Task: estimate the LDA result for rutile niobium dioxide.
Answer: density of electronic states g(E) within roughly 0.2 eV on either side of the Fermi level 0.490 states/eV per atom

Q: What does PBE give for ZnCdTe2 (P-4m2) (on the lattice of ZnHgTe2)?
A: The calculated E$_{g}$ (direct) is 0.929 eV.

Q: What does PBEsol give for SnGe (R-3m) (remark: doubtful)?
A: The mean Fermi speed is 7.333 10⁵ m/s.

Experiment gives unstrained Ir2Sc (Fd-3m) a band gap of 0 eV (a metal, no gap).
Q: What does PW91 give for cubic Laves phase Ir$_{2}$Sc ((110) biaxial strain, ε = +0.8%)?
A: The calculated energy band gap is 0.00 eV.